wurtzite SiC, neutral Li interstitial defect (Li_i), periodic cell with 36 atoms / PBE+D3(BJ) / calculated widest gap near the Fermi level 2.430 eV / calculated gap between filled and empty levels 0.000 eV [experiment: undoped SiC (2H, P63mc): band gap = 3.2 eV]
Sc2GaN3(010) surface (No. 71), film 8.9 angstroms in thickness / DFT (PBEsol) / ionization potential 4.1 eV
greenockite (CdS), (10-10)-oriented surface, film 10.7 angstroms in thickness / revPBE+D3(BJ) / electron affinity 4.1 eV [experiment: CdS (P63mc): electron affinity = 4.8 eV (single crystal, photoemission)]
HfZrO4(100) surface (No. 4), film 5.1 angstroms in thickness / DFT (r2SCAN) / ionization potential 7.6 eV
PbFI, substitutional Bi on the Pb site (Bi_Pb) in a sheet, at an equibiaxial in-plane strain of +1.5%, 1 of every 8 replaced / PW91 (remark: doubtful) / ionization potential 5.2 eV
KLaTi2O6 (No. 123), substitutional Ca on the K site (Ca_K), 1-in-4 replacement / DFT (PBEsol) (remark: doubtful: it includes the strain energy of another functional's geometry) / substitution energy -1.7 eV
ZnAs (Pbca), (010) surface, 11.0 Å film / MACE-MPA-0 (machine-learned potential) / surface energy 0.5 J/m²
SrSi6N8 (Imm2), C substituting for N (site 1 of 3), 12.5% C / PBE+D3 / net spin moment of the cell 1 μB / largest spin moment on one atom 0.772 μB